We ran DD-PBE0 on rhombohedral InGaAl₂O₆ (space group R3̄) and found that its theoretical maximum gap around the Fermi energy is 6.136 eV and its theoretical energy gap between occupied and unoccupied states is 6.136 eV.

We ran HSE06 on a neutral vacancy on the S sublattice (V_{S}) (3-fold site) in orthorhombic Sr₂SiS₄ (space group Ama2) (28-atom cell) and found that its theoretical maximum gap around the Fermi energy is 3.098 eV and its theoretical energy gap between occupied and unoccupied states is 3.098 eV. Experiment gives Sr2SiS4 (P21/m) an optical gap of 4.35 eV (roughly, the onset of absorption, at an unstated temperature, by diffuse reflectance, on a powder).

When a neutral vacancy on the Pb sublattice (V_{Pb}) (site 2 of 2) in orthorhombic InPb₂I₅ (space group Fmmm) (32-atom cell) is calculated with HSE06, the theoretical maximum gap around the Fermi energy is 2.172 eV and the theoretical energy gap between occupied and unoccupied states is 0.000 eV.

We ran r²SCAN-L on a Pb-for-Al substitution (Pb_{Al}) in monoclinic WAlO₄ (space group C2/m) (1 in 6) and found that its theoretical maximum gap around the Fermi energy is 0.583 eV and its theoretical energy gap between occupied and unoccupied states is 0.583 eV.

We ran GW (G0W0@r²SCAN) on orthorhombic HgZn₃STe₃ (space group Amm2) and found that its theoretical maximum gap around the Fermi energy is 0.796 eV and its theoretical energy gap between occupied and unoccupied states is 0.796 eV.

When a neutral vacancy on the O sublattice (V_{O}) in orthorhombic KAgO₂ (space group Pmmm) (32-atom cell) is calculated with r²SCAN+D3(BJ)-ATM, the theoretical maximum gap around the Fermi energy is 0.715 eV and the theoretical energy gap between occupied and unoccupied states is 0.715 eV.

When a P-for-S substitution (P_{S}) (site 1 of 3) in a sheet of InAlS₃ (1 in 24) is calculated with HSE06, the theoretical maximum gap around the Fermi energy is 1.834 eV, the theoretical energy gap between occupied and unoccupied states is 1.834 eV, the net μ_spin per cell is 1 Bohr magnetons and the maximum site-projected spin moment is 0.385 Bohr magnetons.

When a neutral O vacancy in KPO2H2 (space group C2/c) (24-atom cell) is calculated with r2SCAN, the theoretical maximum gap around the Fermi energy is 4.081 eV and the theoretical energy gap between occupied and unoccupied states is 4.081 eV.

We ran HISS on a 2D slab of In₈TeS₂Se₅ and found that its theoretical maximum gap around the Fermi energy is 2.593 eV and its theoretical energy gap between occupied and unoccupied states is 2.593 eV.

When a neutral As-on-Ga antisite defect (As_{Ga}) in trigonal RaGaAs (space group P3m1) (27-atom cell) is calculated with HSE06, the theoretical maximum gap around the Fermi energy is 0.491 eV and the theoretical energy gap between occupied and unoccupied states is 0.491 eV.

We ran r2SCAN on monoclinic Zn₃SSeTe (space group C2) and found that its theoretical maximum gap around the Fermi energy is 1.613 eV and its theoretical energy gap between occupied and unoccupied states is 1.613 eV.

When Cu2ZnSnSe4 (space group I-42m) is calculated with mBEEF, the theoretical maximum gap around the Fermi energy is 0.527 eV and the theoretical energy gap between occupied and unoccupied states is 0.000 eV. Experimentally, Cu2ZnSnSe4 (kesterite, I-4) has a band gap of 1.05 eV (300 K, direct).

When a Pt-for-vanadium substitution (Pt_{V}) in t-LaVO₄ (25% Pt) is calculated with HSE06, the theoretical maximum gap around the Fermi energy is 1.496 eV, the theoretical energy gap between occupied and unoccupied states is 1.496 eV, the net μ_spin per cell is 1 Bohr magnetons and the maximum site-projected spin moment is 0.345 Bohr magnetons. Experimentally, LaVO4 (P21/c) has an optical gap of 3.4 eV (roughly, from a Tauc plot that assumes an indirect gap, at room temperature, by diffuse reflectance, on a polycrystal).

When a neutral Ba vacancy in Ba2ZrTiO6 (space group P4mm) (30-atom cell) is calculated with PBEsol (remark: doubtful: it relaxed to a cell whose proportions differ from the given one's by over 8%), the theoretical maximum gap around the Fermi energy is 2.557 eV and the theoretical energy gap between occupied and unoccupied states is 0.000 eV. When undoped Ba2ZrTiO6 (alloy, Pm-3m) is measured, the band gap is 3.3 eV (diffuse reflectance).

When Sb substituting for Te (site 1 of 3) in CdZn4Se2Te3 (space group Cm) (16.7% Sb) is calculated with HSE06, the theoretical maximum gap around the Fermi energy is 1.059 eV and the theoretical energy gap between occupied and unoccupied states is 0.000 eV.

We ran B1WC on monoclinic LiSr₂SiO₄F (space group P2₁/m) and found that its theoretical maximum gap around the Fermi energy is 6.411 eV and its theoretical energy gap between occupied and unoccupied states is 6.411 eV.

When a S-for-Cl substitution (S_{Cl}) in a sheet of CoO₈Cl₂ (1 in 6) is calculated with r2SCAN, the theoretical maximum gap around the Fermi energy is 1.166 eV and the theoretical energy gap between occupied and unoccupied states is 0.136 eV.

When an Er-for-Mo substitution (Er_{Mo}) in scheelite-type SrMoO₄ (1 in 4) is calculated with HSE06 (remark: doubtful), the theoretical maximum gap around the Fermi energy is 2.338 eV.

When Ir substituting for Rh in CdRh2O4 (space group I41/amd) (1 in 8) is calculated with PBEsol, the theoretical maximum gap around the Fermi energy is 0.514 eV and the theoretical energy gap between occupied and unoccupied states is 0.514 eV.

We ran HSE06 on ferroelectric LiTaO3 (space group R3c) and found that its theoretical maximum gap around the Fermi energy is 5.292 eV and its theoretical energy gap between occupied and unoccupied states is 5.292 eV. In experiments on it, the band gap is 4.53 eV (powder, diffuse reflectance).

We ran r²SCAN+D3(BJ)-ATM on a Zr-for-Ta substitution (Zr_{Ta}) (site 2 of 2) in hexagonal SrTa₄O₁₁ (space group P6₃22) (1 in 8) and found that its theoretical maximum gap around the Fermi energy is 3.191 eV and its theoretical energy gap between occupied and unoccupied states is 0.576 eV.

We ran PBEsol on a Pt-for-Si substitution (Pt_{Si}) in tetragonal Zn₂SiO₄ (space group I4̄2d) (1 in 4) (remark: doubtful) and found that its theoretical maximum gap around the Fermi energy is 0.682 eV. Experimentally, undoped Zn2SiO4 (willemite, R-3) has a band gap of 5.4 eV.

When Si substituting for Ga (site 1 of 5) in InGa7Sb8 (space group Pmm2) (1 in 14) is calculated with HSE06, the theoretical maximum gap around the Fermi energy is 0.254 eV and the theoretical energy gap between occupied and unoccupied states is 0.000 eV.

We ran HSE06 on a neutral O interstitial defect (Oᵢ) in rhombohedral In₂Ga₅As₆Sb (space group R3m) (42-atom cell) and found that its theoretical maximum gap around the Fermi energy is 0.445 eV and its theoretical energy gap between occupied and unoccupied states is 0.445 eV.